{"formula": "orthorhombic AlTaO₄", "sg": "Cmc2₁, #36", "case": "+1.5% uniaxial strain along [001]", "xc": "PBEsol0", "calculated smallest direct gap [eV]": 5.736}
{"formula": "monoclinic SnSi₃Ge₄", "sg": "Cm, #8", "case": "-0.8% biaxial strain in the (001) plane", "xc": "GFN1-xTB (tight binding)", "remark": "doubtful: the gap is so narrow that the bands may be crossed or inverted", "calculated smallest direct gap [eV]": 0.186}
{"formula": "rhombohedral GeSi₅C₅Sn", "sg": "R3, #146", "case": "+2% biaxial strain in the (0001) plane, other dimensions held", "xc": "GGA-PBEsol", "calculated smallest direct gap [eV]": 1.905}
{"formula": "Ga2AlN3", "sg": "P63mc", "experiment": "Ga2AlN3 (alloy, P63mc): band gap = 4.09 eV (film, photoluminescence peak)", "xc": "GW (G0W0@PBE)", "calculated smallest direct gap [eV]": 3.594}
{"formula": "zinc-blende InP", "sg": "F-43m", "experiment": "band gap = 1.35 eV (sphalerite, at Γ)", "xc": "GW (G0W0@PBE)", "calculated smallest direct gap [eV]": 1.220}
{"formula": "orthorhombic Zr₃N₂O₃", "sg": "Cmcm, #63", "xc": "optB88-vdW", "calculated smallest direct gap [eV]": 2.844}
{"formula": "tetragonal GeSi₉", "sg": "I-4, #82", "case": "on the lattice of SnSi9", "xc": "GLLB-SC", "calculated smallest direct gap [eV]": 1.776}
{"formula": "cubic CdTe", "case": "-1% biaxial strain in the (001) plane", "experiment": "unstrained CdTe (F-43m): band gap = 1.4 eV (298 K, direct)", "xc": "PBE0", "calculated smallest direct gap [eV]": 2.064}
{"formula": "orthorhombic V₂O₅", "sg": "Pmmn, #59", "experiment": "smallest direct gap = 2.3 eV (powder, diffuse reflectance)", "xc": "r2SCAN+D3(BJ)-ATM", "calculated smallest direct gap [eV]": 2.417}
{"formula": "SiSSe", "sg": "P3m1", "xc": "HSE06+D3(BJ)", "calculated smallest direct gap [eV]": 2.228}
{"formula": "anti-K2NiF4-type Sr₄P₂O", "xc": "HSE06@PBE", "calculated smallest direct gap [eV]": 2.131}
{"formula": "tetragonal Pb₂HfSnO₆", "sg": "P4/m, #83", "case": "-2.25% biaxial strain in the (001) plane", "xc": "HSE06@PBE", "calculated smallest direct gap [eV]": 3.248}
{"formula": "rhombohedral LaYAlGaO₆", "sg": "R3, #146", "case": "+1.5% biaxial strain in the (0001) plane", "xc": "PBE0@PBE", "calculated smallest direct gap [eV]": 6.546}
{"formula": "monoclinic Ge₂STe", "sg": "Cm, #8", "case": "+2.4% uniaxial strain along [100], other dimensions held", "xc": "HSE06", "calculated smallest direct gap [eV]": 1.060}
{"formula": "trigonal GeBi₂Sb₂Te₇", "sg": "P3m1, #156", "xc": "HSE06@PBE", "remark": "doubtful: the step to a band edge, which was taken from another method's bands, may not hold here", "calculated smallest direct gap [eV]": 0.467}
{"formula": "HfSi3O8", "sg": "P2", "xc": "HSE06@PBE", "calculated smallest direct gap [eV]": 6.727}
{"formula": "y-Y₂Si₂O₇", "xc": "HSE06@PBE", "calculated smallest direct gap [eV]": 7.051}
{"formula": "hexagonal NaAuTe", "sg": "P6₃/mmc, #194", "case": "-0.5% uniaxial strain along [0001]", "xc": "B3LYP", "calculated smallest direct gap [eV]": 0.588}
{"formula": "Ge2SiN4", "sg": "Pm", "case": "+1% uniaxial strain along [010]", "xc": "GLLB-SC", "calculated smallest direct gap [eV]": 4.943}
{"formula": "In2WO6", "sg": "P42/mnm", "xc": "HSE06+D3(BJ)-ATM", "calculated smallest direct gap [eV]": 2.943}
{"formula": "MgCd2ZnTe4", "sg": "I-4", "xc": "GGA-PBE", "calculated smallest direct gap [eV]": 1.098}
{"formula": "tetragonal Hf₂TiSiO₈", "sg": "I-4m2, #119", "case": "-2.4% uniaxial strain along [110]", "xc": "HSE03", "calculated smallest direct gap [eV]": 5.251}
{"formula": "rhombohedral AgCuI₂", "sg": "R-3m, #166", "xc": "GFN1-xTB (tight binding)", "calculated smallest direct gap [eV]": 1.563}
{"formula": "GeBi2Sb2Se7", "sg": "P3m1", "xc": "PBE0@PBE", "remark": "doubtful: the step to a band edge, which was taken from another method's bands, may not hold here", "calculated smallest direct gap [eV]": 0.720}
{"formula": "SnSi3C4", "sg": "P3m1", "xc": "GW (G0W0@PBE)", "calculated smallest direct gap [eV]": 3.403}
{"formula": "monoclinic ScInSi₂O₇", "sg": "C2, #5", "case": "+1% biaxial strain in the (010) plane", "xc": "r2SCAN+rVV10", "calculated smallest direct gap [eV]": 4.215}
{"formula": "BiSbS3", "case": "sheet, +1.6% biaxial strain in its plane", "xc": "HSE06@PBE", "calculated smallest direct gap [eV]": 1.685}
{"formula": "rhombohedral Cd₃Hg₂S₃Se₂", "sg": "R3m, #160", "case": "-1% biaxial strain in the (0001) plane", "xc": "HSE06+D3(BJ)", "calculated smallest direct gap [eV]": 0.618}
{"formula": "alpha-PbO2-type GeO2", "sg": "Pbcn", "experiment": "GeO2 (rutile, P42/mnm): band gap = 4.6 eV (single crystal, spectroscopic ellipsometry)", "xc": "GGA-PBEsol", "calculated smallest direct gap [eV]": 1.278}
{"formula": "MgCdHg2Te4", "sg": "Pmm2", "case": "+1.5% uniaxial strain along [001], other dimensions held", "xc": "HSE06@PBE", "calculated smallest direct gap [eV]": 0.920}
{"formula": "rock salt KCl", "experiment": "band gap = 8.7 eV (single crystal, direct)", "xc": "GW (G0W0@PBE)", "calculated smallest direct gap [eV]": 8.054}
{"formula": "monoclinic Cs₅RbBr₆", "sg": "P2/m, #10", "case": "-0.8% uniaxial strain along [100]", "xc": "GGA-PBE", "calculated smallest direct gap [eV]": 4.224}